Computed values

MgAl2O4 spinel (space group Fd-3m), Hg substituting for Al, 1 in 16 by WC (remark: doubtful: it includes the strain energy of another functional's geometry) => substitution energy 8.78 eV
hexagonal MgZrSe₂(11-20) surface (space group P6₃/mmc), 9.3-Å-thick slab by HSE06 => valence band maximum below the vacuum level 3.62 eV
orthorhombic TaPt₂Ni (space group Pmmn) by EAM (force field) (remark: without LO-TO splitting) => top zone-centre optical mode 221 cm^-1
L21 TiCu₂Al, point defect Nb_Cu, 1/16 substitution by HSE06 (remark: doubtful: it includes the strain energy of another functional's geometry) => substitution energy 1.09 eV
wurtzite magnesium telluride, point defect Ca_Mg, 1/18 substitution by DD-RSH-CAM => calculated largest spacing between adjacent energy levels near the Fermi level 3.717 eV, calculated energy gap between occupied and unoccupied states 3.717 eV; vs measured: undoped MgTe (β, wurtzite, P63mc): band gap = 3.49 eV (direct)
monoclinic MoPAs(110) surface (space group C2/m), 8.9-Å-thick slab by HSE12 (remark: doubtful: it includes the strain energy of another functional's geometry) => surface energy 1.53 J m⁻²
SrRuPb2O6 (space group P21/c) by SevenNet-l3i5 (machine-learned potential) => lowest optical-branch frequency at the BZ center (negative for an imaginary mode) 42.36 cm^-1
rhombohedral SrAl(11-20) surface (space group R-3m), 6.7-Å-thick slab by HSE03 => WF 3.11 eV
monoclinic La₂TaNbO₈ (space group C2), point defect As_O (site 1 of 4), 1/16 substitution by PBEsol+SOC => total spin moment m_s of the cell 0.995 μ_B, largest local magnetic moment (spin contribution) 0.329 μ_B, maximum magnitude of the site-projected orbital moment 0.026 μ_B
AgAlSe2 (space group P42/m), Cd substituting for Al, 1 in 8 by LDA => calculated largest spacing between adjacent energy levels near the Fermi level 2.007 eV, calculated energy gap between occupied and unoccupied states 0.000 eV; vs measured: undoped AgAlSe2 (I-42d): band gap = 2.55 eV
trigonal Ga₃N₂P (space group P3m1) by PBEsol => heat of formation -0.29 eV per atom
monoclinic BaGaF₅ (space group C2/c) by PBEsol => CBM effective mass 0.60 m0